First-principles data

## strontium digallide (P6/mmm), uniaxially strained by +3% along [1-100]
r²SCAN results
volume: 26.2 Å³ per atom

## A15 Ti3Ir
r2SCAN+D3(BJ)-ATM results
volume: 15.4 Å³ per atom
experiment: volume = 15.64 Å³/atom (diffraction)

## VFeCu4 (Cmmm)
r²SCAN results
remark: doubtful
bulk modulus: 145 GPa

## Sc6P2SbAs3 (Cm)
PET-OMat-S (machine-learned potential) results
shear modulus (Hill average): 47.03 GPa
Young's modulus (Hill average): 118.7 GPa
Poisson's ratio (Hill average): 0.262
longitudinal speed of sound in a polycrystal: 5.679 km/s
transverse speed of sound in a polycrystal: 3.226 km/s
elastic Debye temperature: 388.5 K

## Mn3Ge (P63/mmc), at a pressure of 4 GPa
PBEsol+DMFT results
calculated band gap: 0.00 eV
experiment: Mn3Ge (phase not stated) at ambient pressure: band gap = 0 eV (a metal, no gap)

## Hg2ZnTe3 (P-3m1)
LAK results
volume: 29.1 Å³ per atom

## alpha-La2WO6, -2.25% (001) biaxial strain
r2SCAN+rVV10 results
remark: doubtful
hole mass (harmonic mean over directions): 2.347 m_e

## PtSiCSn (Pmm2)
r²SCAN results
formation energy: 0.13 eV per atom

## Hf4TiV (Amm2)
PET-OMat-S (machine-learned potential) results
remark: without LO-TO splitting
highest zone-center phonon: 193 cm⁻¹

## calcium ferrite-type CaAl2O4 (Pnma), at a pressure of 8 GPa
HSE results
calculated smallest direct gap: 6.797 eV
hole mass (harmonic mean over directions): 1.271 m_e

## VSn2Pt2Te10 (P-3m1)
rev-vdW-DF2 results
volume: 27.8 Å³ per atom

## L12 CrPd3, +1.6% (001) biaxial strain
r²SCAN results
magnetic moment: 0.00 μB per atom

## ordered Ag2Zn0.5Cd0.5O4 (F-43m), lattice fixed to that of Cu4ZnCdO8
v2-sregTM results
remark: doubtful: the cells may be in different spin or electronic states, so their differences needn't come from the stated change
density of states within about 0.4 eV of the Fermi level: 0.882 states/eV per atom

## ScHf2Cr9 (R-3m)
OFR2 results
density of states within about 0.4 eV of the Fermi level: 0.826 states/eV per atom

## Co2FeGa (Fm-3m)
revTPSS results
magnetic moment: 1.25 μB per atom
experiment: saturation moment per atom = 1.3 μB (low temperature compared to Tc, SQUID magnetometry)

## In3GaAl2As6 (Cm), +2.4% (001) biaxial strain
TPSS results
onset of strong absorption (10 per μm): 1.653 eV
reflectance at 589 nm: 42.21 %
refractive index at 589 nm: 4.182
extinction coefficient at 589 nm: 1.447
refractive index at 193 nm: 1.024
extinction coefficient at 193 nm: 2.361